DFT results

HSEsol gives Au2Ge2BiSb (space group Pm) (-1% uniaxial strain along [001]) (remark: doubtful: it relaxed to a cell whose proportions differ from the given one's by over 8%) a V/N of 21.9 Å^3/atom.
PET-OMAD-S (machine-learned potential) predicts that HfIr3 (space group Pm-3m) (at 2 GPa) has a V/N of 15.0 Å^3/atom. When HfIr3 (Pm-3m) at ambient pressure is measured, the volume is 15.23 Å³/atom (diffraction).
r²SCAN50 predicts that GdScO2 (space group R-3m) has a V/N of 17.3 Å^3/atom.
PBEsol predicts that Fr2TlIn3Cl6 (space group Amm2) (remark: doubtful: the cells may differ in a second way, such as a distortion that only some of them made, so their differences needn't come from the stated change) has a V/N of 35.8 Å^3/atom.
r²SCAN+rVV10 predicts that CuAlSe2 (space group P4_2/m) (+1.5% biaxial strain in the (001) plane) has a V/N of 25.7 Å^3/atom. Experimentally, unstrained CuAlSe2 (I-42d) has a volume of 21.54 Å³/atom (diffraction).
PET-MAD-S 1.6+D3(BJ) (machine-learned potential) gives Fr2AgAsCl6 (space group Fm-3m) (-2.4% biaxial strain in the (001) plane) a V/N of 26.9 Å^3/atom.
HSE06 predicts that AcLaTl2Se4 (space group P2/m) has a V/N of 33.6 Å^3/atom.
PBEsol gives Gd2Ni2Si5Ge (space group Amm2) a V/N of 15.9 Å^3/atom.